## GaAl2N2As (P21)
r2SCAN meta-GGA results
remark: without LO-TO splitting
top zone-centre optical mode: 668 1/cm

## SrS2 (#140), at 3 gigapascals
r2SCAN meta-GGA results
remark: without LO-TO splitting
top zone-centre optical mode: 502 1/cm
experiment: SrS2 (C2/c): highest zone-centre phonon 474 cm⁻¹ (nanostructure, Raman)

## AlSb (P42/mnm)
HSE06 hybrid DFT results
remark: without LO-TO splitting
top zone-centre optical mode: 336 1/cm
experiment: AlSb (F-43m): highest zone-centre phonon 319 cm⁻¹ (infrared reststrahlen reflectivity)

## Bi2O3 (R-3c)
DFT (PBEsol) results
remark: without LO-TO splitting
top zone-centre optical mode: 510 1/cm

## LaZnSi (#129)
DFT (PBEsol) results
remark: without LO-TO splitting
top zone-centre optical mode: 272 1/cm

## Ca2Ga3Al (#8)
DFT (PBEsol) results
remark: without LO-TO splitting
top zone-centre optical mode: 291 1/cm

## LiVSe3 (Cm)
DFT (PBEsol) results
remark: without LO-TO splitting
top zone-centre optical mode: 411 1/cm

## MgZn2Te3 (#36)
r2SCAN meta-GGA results
remark: without LO-TO splitting
top zone-centre optical mode: 250 1/cm